DFT results

Fe$_{4}$Ta$_{2}$O$_{9}$ (P$\bar{1}$, triclinic)
functional: r2SCAN meta-GGA
cell volume per atom: 11 Å3/atom

Ca$_{2}$Ta$_{2}$O$_{7}$ (Imma, orthorhombic)
functional: HSE06 hybrid DFT
cell volume per atom: 13 Å3/atom
experiment: Ca2Ta2O7 (Fd-3m): volume 12.67 Å³/atom (diffraction)

ordered InSb$_{0.5}$As$_{0.5}$ (P$\bar{4}$m2, tetragonal)
functional: r2SCAN meta-GGA
cell volume per atom: 32 Å3/atom

Rh$_{4}$Si$_{5}$ (P2$_{1}$/m, monoclinic)
functional: revTPSS
cell volume per atom: 14 Å3/atom

Ni$_{5}$GeP (P4/mmm, tetragonal)
functional: DFT (PBEsol)
cell volume per atom: 11 Å3/atom

BaZn$_{11}$ (I4$_{1}$/amd, tetragonal)
functional: r2SCAN meta-GGA
cell volume per atom: 17 Å3/atom

K$_{2}$HgGeS$_{4}$ (I$\bar{4}$2m, tetragonal)
functional: r2SCAN+rVV10
cell volume per atom: 24 Å3/atom

BiIn$_{31}$Te$_{32}$S$_{16}$ (Cm, monoclinic)
functional: HSEsol
cell volume per atom: 32 Å3/atom

LuBi12Sc11O48 (C2)
functional: r2SCANh
cell volume per atom: 13 Å3/atom

MoRh$_{16}$Pt$_{7}$ (Cm, monoclinic)
functional: r2SCAN meta-GGA
cell volume per atom: 14 Å3/atom

Hf2CoPd (C2/m)
functional: r2SCAN meta-GGA
cell volume per atom: 17 Å3/atom

cubic antiperovskite La$_{3}$AlN
functional: r2SCAN+rVV10
cell volume per atom: 26 Å3/atom

InB3O6 (Ibam)
functional: r2SCAN meta-GGA
cell volume per atom: 9 Å3/atom

Y$_{4}$N$_{3}$ (R$\bar{3}$m, rhombohedral)
functional: r2SCAN+D4
cell volume per atom: 17 Å3/atom

Y$_{7}$Cu$_{3}$Te$_{12}$ (P1, triclinic)
functional: r2SCAN meta-GGA
cell volume per atom: 31 Å3/atom

Zn(IO$_{3}$)$_{2}$ (P2$_{1}$, monoclinic)
functional: HSE06 hybrid DFT
cell volume per atom: 15 Å3/atom